Compound  Symmetry  Case  Functional  Remark  Result  expt.
MgZnSiO4  C2/m  -2% uniaxial strain along [010]  r²SCAN  -  effective mass of electrons 0.38 m₀  -
NbWCo6  P-6m2, hexagonal  -  GGA-PBE  -  N(E) within ~0.2 eV of E_F 0.811 states/eV per atom; spin polarization near the Fermi level 5.38 %; maximum local spin moment 0.440 μB  -
HfZr  P-6m2, hexagonal  +2% equibiaxial strain in (0001)  LDA  -  average volume per atom 21.7 Å^3/atom  -
Mo4SeS7  Cm, monoclinic  +2.25% biaxial strain in (001), no Poisson relaxation  PBE+D3(BJ)  doubtful  effective mass of electrons 0.67 m₀  -
layered LiCoO2  R-3m  +3% biaxial strain in the (0001) plane  LDA  -  calculated VBM–CBM gap 0.72 eV  -
In3B2N5  R3m, rhombohedral  -  HSE  -  calculated smallest direct gap 1.381 eV  -
AgAs2  I4/mmm, tetragonal  -  MACE-MPA-0 (machine-learned potential)  -  average volume per atom 21.7 Å^3/atom  -
CsCl-type TaRu  -  -  GGA-PBEsol  doubtful: the cell is unstable against strain in DFT  elastic stiffness coefficient c11 140.2 GPa; elastic stiffness coefficient c12 337.4 GPa; elastic stiffness coefficient c44 90.60 GPa  -
Cu2O  Pn-3m, cubic  +4.5% equibiaxial strain in (001)  rigid-ion Morse (force field)  -  strain-induced change in total energy -4.261 meV/atom; direction-averaged in-plane stress σ_ip (positive for tension) -1.164 GPa  -
rutile-type MgF2  -  -2% equibiaxial strain in (001)  GGA-PBE  -  average volume per atom 11.0 Å^3/atom  unstrained MgF2 (P42/mnm): volume 10.88 Å³/atom (diffraction)
Sc2GeSiO7  C2/m, monoclinic  C2/m ordered phase, 100% dissimilar pairs  PBE0  -  calculated VBM–CBM gap 7.27 eV  -
WSiC2  R3m, rhombohedral  -  GGA-PBEsol  -  N(E) within ~0.2 eV of E_F 0.395 states/eV per atom; average v_F 3.426 10⁵ m/s; free-carrier plasma energy averaged over all directions 3.591 eV; ω_p (basal plane) 3.870 eV; Drude plasma frequency for light polarized along c 2.955 eV; direction-averaged ρλ 15.59 10⁻¹⁶ Ω m²  -